HSE06 run on RbBeP (space group P63/mmc) finished: a-axis length = 3.753 Å, c-axis length = 10.99 Å, calculated density = 3.109 g/cm3, mean nearest-neighbour distance = 2.611 Å
SG4 run on Ga5Al2As5Sb2 (space group R3m), +3% uniaxial strain along [0001] finished: strain-induced change in total energy = 7.452 meV per atom, axial stress under uniaxial loading (tensile positive) = 3.344 GPa
PBEsol+D3 run on In2GeS5 (space group P1) (remark: doubtful: it includes the strain energy of another functional's geometry) finished: formation enthalpy = -0.4 eV atom⁻¹
optPBE-vdW run on Ta2WAl (space group P4/mmm) finished: elastic Debye temperature θD = 315.0 K
SevenNet-l3i5 (machine-learned potential) run on Sb6TeO12 (space group R-3) finished: elastic stiffness constant C44 = 11.20 GPa, Voigt-Reuss-Hill Poisson ratio ν_VRH = 0.278, speed of sound (longitudinal, polycrystalline) = 2.167 km/s, speed of sound (shear waves, polycrystal) = 1.201 km/s, elastic Debye temperature θD = 153.6 K
HSE06 run on TaWSi4 (space group P4/nmm) finished: density of states within about 0.4 eV of the Fermi energy = 0.162 states/eV per atom
AM05 run on Cu2Ag7 (space group P-31m), under an applied pressure of 12 GPa finished: density of states within about 0.2 eV of the Fermi energy = 0.226 states/eV per atom
MACE-MPA-0 (machine-learned potential) run on Ir2AgRh3Ni2Al8 (space group Amm2) finished: Voigt–Reuss–Hill shear modulus = 71.37 GPa, VRH Young's modulus = 189.4 GPa, Voigt-Reuss-Hill Poisson ratio ν_VRH = 0.327, speed of sound (longitudinal, polycrystalline) = 5.651 km/s, speed of sound (shear waves, polycrystal) = 2.865 km/s, elastic Debye temperature θD = 401.1 K
MS-B86bl run on HfScIr2 (space group P4_2/mmc) finished: density of states within about 0.4 eV of the Fermi energy = 0.676 states/eV per atom
r2SCAN run on Cs3RbIr2Cl2Br10 (space group Pmm2), under an applied pressure of 4 GPa finished: net magnetization = 0.1 μB/atom
MACE-MPA-0 (machine-learned potential) run on NbNi3 (space group Pmmn), +0.75% shear strain between [010] and [100] finished: strain-induced change in total energy = 0.175 meV per atom, τ_shear = 0.598 GPa
HISS run on Cs2MnBr4 (space group I4/mmm) (remark: not the ground state) finished: effective mass of electrons = 0.37 m_e
SCAN run on MnSe (space group P6_3mc) (remark: not the ground state) finished: directional harmonic mean hole mass ⟨1/mh*⟩⁻¹ = 0.238 m_e, highest spin magnetic moment among all atomic sites = 4.408 μ_B
GFN1-xTB (tight binding) run on SbAl4PAs4 (space group Imm2), under an applied pressure of 2 GPa finished: cell volume per atom = 22 A^3/atom
r²SCAN+D3(BJ) run on C8H5ClN4 (space group P-1), +1% isotropic strain within the (001) plane finished: cell volume per atom = 11 A^3/atom; vs expt.: unstrained C8H5ClN4 (P-1): volume 11.48 Å³/atom (187 K, diffraction)
HSE06 run on RbPbRhF6 (space group F-43m) finished: cell volume per atom = 15 A^3/atom